In the lab, Cs2O (R-3m) shows a = 4.269 Å (anti-CdCl2 type) and a density of 4.65 g/cm³ (hexagonal, 298 K). At the DFT (PBEsol) level, anti-CdCl2-type Cs2O (R-3m) shows an a of 4.125 Å, a lattice parameter c of 20.65 Å, a calculated density of 4.614 g/cm3, a mean NN distance of 2.820 Å and an average bond length from Cs to its 3 closest atoms of 2.820 Å. At the DFT (PBEsol) level, rhombohedral Zn2PBr (R3m) shows an a of 3.967 Å and a lattice parameter c of 20.45 Å. According to DFT (PBE), monoclinic ScYN2 (scandium yttrium nitride) (C2) has an a of 5.787 Å, a unit cell dimension b of 10.02 Å, a lattice parameter c of 5.783 Å, a calculated density of 5.108 g/cm3, a mean NN distance of 2.295 Å and a β (conventional cell) of 109.6 °. According to DFT (PBE), the point defect Ge_Ga (site 3 of 5) in rhombohedral Ga5PSb4 (R3m) (6.67% Ge-doped) has an a of 4.319 Å, a lattice parameter c of 52.77 Å, an average distance from the dopant site to its 4 nearest neighbors of 2.709 Å and a relative change in mean atomic volume of 0.910 %. According to DFT (PBE), monoclinic YSc4InN6 (yttrium scandium indium nitride) (C2) has an a of 5.652 Å, a unit cell dimension b of 9.782 Å and a lattice parameter c of 5.663 Å. At the PBE+D3(BJ) level, trigonal TaMoSSe3 (P3m1) shows an a of 3.322 Å and a lattice parameter c of 12.49 Å. According to DFT (PBEsol), Ga5P2As3 (R3m) has an a of 3.940 Å and a lattice parameter c of 48.21 Å. According to rev-vdW-DF2, trigonal WMoSeTe3 (P3m1) has an a of 3.477 Å and a lattice parameter c of 13.82 Å. At the DFT (PBEsol) level, trigonal Ag2PdSn intermetallic (P3m1) shows an a of 3.061 Å, a lattice parameter c of 8.846 Å, a calculated density of 10.20 g/cm3, a mean NN distance of 2.762 Å and a shortest interatomic distance of 2.701 Å. According to DFT (r2SCAN), B substituting for C in CoCO3 (R-3c) (25% B) (remark: not the ground state) has an a of 4.640 Å, a lattice parameter c of 14.69 Å, an average distance from the dopant site to its 3 nearest neighbors of 1.372 Å and a relative change in mean atomic volume of -1.295 %. According to DFT (PBE), monoclinic In3GaN4 (indium gallium nitride) (Pm) has an a of 5.648 Å, a unit cell dimension b of 3.477 Å, a lattice parameter c of 6.054 Å and a β (conventional cell) of 90.07 °. As measured, unstrained Na2PdC2 (P-3m1) has a = 4.464 Å (powder diffraction). At the DFT (PBEsol) level, trigonal Na2PdC2 (sodium palladium carbide) (P-3m1) (with -2% equibiaxial strain parallel to (0001) in the ordered crystal's frame) shows an a of 4.370 Å and a lattice parameter c of 5.222 Å. At the DFT (PBEsol) level, rhombohedral ScRh3B (scandium rhodium boride) (R-3m) shows an a of 5.758 Å and a lattice parameter c of 7.054 Å. According to DFT (PBEsol), the point defect N_C (site 4 of 5) in rhombohedral TiSi4C5 (R3m) (20% N-doped) has an a of 3.074 Å, a lattice parameter c of 38.90 Å, an average distance from the dopant site to its 4 nearest neighbors of 1.930 Å and a relative change in mean atomic volume of -2.084 %. According to DFT (PBE), tetragonal TaC (tantalum carbide) (I4/mmm) (at a (001) biaxial strain of -2%) has an a of 3.103 Å and a lattice parameter c of 4.504 Å. At the DFT (PBE) level, tetragonal Ni3Fe intermetallic (I4/mmm) shows an a of 3.543 Å and a lattice parameter c of 7.083 Å. Experiment gives MgGa2O4 (Fd-3m) a = 8.286 Å (spinel, single crystal). At the DFT (PBE) level, normal spinel MgGa2O4 shows an a of 8.457 Å. At the DFT (r2SCAN) level, the point defect As_S (next to 1 Pt and 2 Sn) in a sheet of SnPt2S6 (tin platinum sulfide) (substituted fraction x = 1/18) shows an a of 3.564 Å, a unit cell dimension b of 18.68 Å, a vertical height h between the lowest and highest atoms of 3.112 Å, an average distance from the dopant site to its 3 nearest neighbors of 2.658 Å and a ΔA_atom/A_atom of 0.253 %. At the DFT (r2SCAN) level, the point defect Au_Cu in S-phase MgCuAl2 (25% Au-doped) shows an a of 4.013 Å, a unit cell dimension b of 9.263 Å, a lattice parameter c of 7.147 Å, an average distance from the dopant site to its 9 nearest neighbors of 2.669 Å and a relative change in mean atomic volume of 2.651 %. At the DFT (PBE) level, orthorhombic InGaAlP3 (indium gallium aluminum phosphide) (Imm2) shows an a of 3.988 Å, a unit cell dimension b of 3.995 Å and a lattice parameter c of 17.01 Å. Experimentally, TiSi (Pnma) has a = 6.55, b = 3.64, c = 4.99 Å (published cell of synthetic TiSi, on the paper's own axes) and a density of 4.34 g/cm³ (orthorhombic, printed as specific gravity). According to DFT (PBEsol), FeB-type TiSi has an a of 6.454 Å, a unit cell dimension b of 3.620 Å, a lattice parameter c of 4.963 Å, a calculated density of 4.350 g/cm3, a mean NN distance of 2.467 Å and a shortest interatomic distance of 2.390 Å. According to DFT (PBEsol), the point defect Cd_Sn in cubic IrSn2 intermetallic (Fm-3m) (substituted fraction x = 1/16) has an a of 6.342 Å, an average distance from the dopant site to its 4 nearest neighbors of 2.817 Å and a relative change in mean atomic volume of -0.267 %. At the DFT (PBEsol) level, rhombohedral AlIn3NSb3 (R3m) (with +1.2% equibiaxial strain parallel to (0001) in the ordered crystal's frame) shows an a of 8.587 Å and a lattice parameter c of 10.31 Å. At the DFT (PBE) level, tetragonal VCoCu intermetallic (I4mm) shows an a of 3.011 Å, a lattice parameter c of 7.953 Å, a calculated density of 7.990 g/cm3, a mean NN distance of 2.475 Å and a shortest interatomic distance of 2.449 Å.